First-principles data

Lu₂Rb₃Sc₇Te₁₂ [C2/m, #12]; PBEsol; bulk modulus B: 43 GPa
GaInO₃ [R3c, #161]; r2SCAN; bulk modulus B: 186 GPa
As₃BiO₉ [P-3m1, #164]; r2SCAN; bulk modulus B: 125 GPa
Pt₄Si₇ [Pnma, #62]; r2SCAN; bulk modulus B: 146 GPa
AlO₂Pd [R-3m, #166]; r2SCAN; bulk modulus B: 207 GPa
BiVWO7 [P21]; r2SCAN+rVV10; bulk modulus B: 60 GPa
α-P₂Zn; r2SCAN+rVV10; bulk modulus B: 80 GPa [experimental value: bulk modulus = 63.6 GPa (by ultrasound, on a single crystal)]
Bi₂O₅ [C2/c, #15]; r2SCAN+rVV10; bulk modulus B: 112 GPa
Lu2Tc3In [P63/mmc]; r2SCAN; bulk modulus B: 151 GPa
Cu₉GaMg₂Sn₄Te₁₆ [P-42m, #111]; r2SCAN+rVV10; bulk modulus B: 52 GPa
AlCuO₂ [P4₁2₁2, #92]; r2SCAN; bulk modulus B: 85 GPa [experimental value: AlCuO2 (R-3m): bulk modulus = 200 GPa (high-pressure X-ray diffraction)]
Ta6Ga2Ge9As [C2]; LDA; bulk modulus B: 174 GPa
BiNZr₂ [P6₃/mmc, #194]; r2SCAN; bulk modulus B: 139 GPa
Fe₁₅Mn₄₀P [P1, #1]; r2SCAN; bulk modulus B: 89 GPa
Hf₂MnOs [Fm-3m, #225]; r2SCAN; bulk modulus B: 170 GPa
Ca₃Co₂N₂Pd [P-4m2, #115]; r2SCAN; bulk modulus B: 93 GPa